Simulation summary

MACE-MPA-0 (machine-learned potential) predicts that Sr$_2$Mn$_3$As$_2$O$_2$ (I$\bar{4}$m2, #119) (remark: without LO-TO splitting) has a highest phonon wavenumber at q = 0 (without LO–TO splitting) of 357 cm-1.

HISS predicts that Ir$_4$As$_4$TeSe$_3$ (R3, #146) (remark: without LO-TO splitting) has a highest phonon wavenumber at q = 0 (without LO–TO splitting) of 295 cm-1.

DFT (r2SCAN) gives InGaAsSb (R3m, #160) (remark: without LO-TO splitting) a highest phonon wavenumber at q = 0 (without LO–TO splitting) of 221 cm-1.

BEEF-vdW gives Sr$_2$PtH$_4$ (I4/mmm, #139) (remark: without LO-TO splitting) a highest phonon wavenumber at q = 0 (without LO–TO splitting) of 1974 cm-1.

r2SCAN+rVV10 predicts that Zr2S2SeTe (P3m1) (remark: without LO-TO splitting) has a highest phonon wavenumber at q = 0 (without LO–TO splitting) of 321 cm-1.

SevenNet-0 (machine-learned potential) predicts that Ga$_2$Al$_3$P$_4$As (Imm2, #44) (remark: without LO-TO splitting) has a highest phonon wavenumber at q = 0 (without LO–TO splitting) of 401 cm-1.

DFT (LDA) predicts that SiGe$_4$C (P3m1, #156) (at 3 GPa) (remark: without LO-TO splitting) has a highest phonon wavenumber at q = 0 (without LO–TO splitting) of 667 cm-1.

DFT (PBEsol) predicts that RbO3Br (R3m) (remark: without LO-TO splitting) has a highest phonon wavenumber at q = 0 (without LO–TO splitting) of 772 cm-1.

rVV10 predicts that NiO$_2$F$_2$ (P$\bar{1}$, #2) (+1.2% uniaxial strain along [010]) (remark: without LO-TO splitting) has a highest phonon wavenumber at q = 0 (without LO–TO splitting) of 1186 cm-1.

MACE-MPA-0 (machine-learned potential) gives Sr$_2$MgN$_6$C$_6$O$_6$ (R$\bar{3}$, #148) (remark: without LO-TO splitting) a highest phonon wavenumber at q = 0 (without LO–TO splitting) of 1475 cm-1.

DFT (r2SCAN) predicts that GaBNP (P3m1, #156) (remark: without LO-TO splitting) has a highest phonon wavenumber at q = 0 (without LO–TO splitting) of 1046 cm-1.

PET-OMat-S+D3(BJ) (machine-learned potential) predicts that WAlO$_4$ (C2/m, #12) (-0.5% biaxial strain in the (010) plane) (remark: doubtful; without LO-TO splitting) has a highest phonon wavenumber at q = 0 (without LO–TO splitting) of 849 cm-1.

SevenNet-l3i5 (machine-learned potential) predicts that Al3B2As5 (R3m) (remark: without LO-TO splitting) has a highest phonon wavenumber at q = 0 (without LO–TO splitting) of 628 cm-1.

DFT (PBEsol) predicts that AlNbO$_4$ (Cmmm, #65) (+1.5% uniaxial strain along [100]) (remark: without LO-TO splitting) has a highest phonon wavenumber at q = 0 (without LO–TO splitting) of 795 cm-1.

DFT (r2SCAN) predicts that ilmenite NiTiO3 (R-3) (+4.5% uniaxial strain along [1-100], other dimensions held) (remark: not the ground state; without LO-TO splitting) has a highest phonon wavenumber at q = 0 (without LO–TO splitting) of 663 cm-1. In the lab, unstrained NiTiO3 (R-3) shows a highest zone-centre phonon of 705 cm⁻¹ (powder, Raman spectroscopy).

DFT (LDA) predicts that BaZnOTe (P3m1) (remark: without LO-TO splitting) has a highest phonon wavenumber at q = 0 (without LO–TO splitting) of 521 cm-1.

DFT (r2SCAN) gives YTiSe (P4/nmm, #129) (remark: without LO-TO splitting) a highest phonon wavenumber at q = 0 (without LO–TO splitting) of 269 cm-1.

MACE-MPA-0 (machine-learned potential) predicts that CdHg4Se5 (I-4) (remark: without LO-TO splitting) has a highest phonon wavenumber at q = 0 (without LO–TO splitting) of 158 cm-1.

GFN1-xTB (tight binding) gives In3Al2P2As3 (R3m) (remark: without LO-TO splitting) a highest phonon wavenumber at q = 0 (without LO–TO splitting) of 404 cm-1.

MACE-MPA-0 (machine-learned potential) gives ZrAu$_3$ (I4/mmm, #139) (remark: without LO-TO splitting) a highest phonon wavenumber at q = 0 (without LO–TO splitting) of 144 cm-1.

hybrid DFT (HSE06) predicts that YCuIn5 (P4/mmm) (remark: without LO-TO splitting) has a highest phonon wavenumber at q = 0 (without LO–TO splitting) of 169 cm-1.

rVV10 gives ZrMo$_2$S$_8$ (C2/m, #12) (remark: without LO-TO splitting) a highest phonon wavenumber at q = 0 (without LO–TO splitting) of 466 cm-1.

DFT (PBEsol) predicts that V$_2$O (P$\bar{3}$m1, #164) (on the lattice of Ti2O) (remark: without LO-TO splitting) has a highest phonon wavenumber at q = 0 (without LO–TO splitting) of 390 cm-1.

AM05 predicts that rocksalt ZrN (Fm$\bar{3}$m, #225) (+4.5% shear strain between [001] and [110]) (remark: without LO-TO splitting) has a highest phonon wavenumber at q = 0 (without LO–TO splitting) of 495 cm-1.